1. rhombohedral Bi2Se3 [R-3m]: PBE+D3(BJ) volume 28.2 Å³/atom; vs experiment: volume 28.38 Å³/atom (diffraction)
2. Au₂KLiS₂ [Amm2, orthorhombic]: DFT (PBE) volume 26.6 Å³/atom
3. HfO₆Sr₂Ti [I4/m, tetragonal]: MACE-MPA-0 (machine-learned potential) volume 13.1 Å³/atom
4. Y2O3 [R-3c]: SevenNet-l3i5 (machine-learned potential) volume 15.0 Å³/atom; vs experiment: Y2O3 (Ia-3): volume 14.87 Å³/atom (diffraction)
5. Ge₂N₈SiSnZn₄ [P1, triclinic]: DFT (PBEsol) volume 11.5 Å³/atom
6. vanadium(III) nitride [F4̄3m, cubic]: DFT (PBE) volume 10.9 Å³/atom; vs experiment: VN (Fm-3m): volume 8.79 Å³/atom (diffraction)
7. NiRuSi₂ [P2₁, monoclinic]: MACE-MPA-0+D3(BJ) (machine-learned potential) volume 11.8 Å³/atom
8. CdZnO2 [R3m]: PBE+D3(BJ) volume 14.3 Å³/atom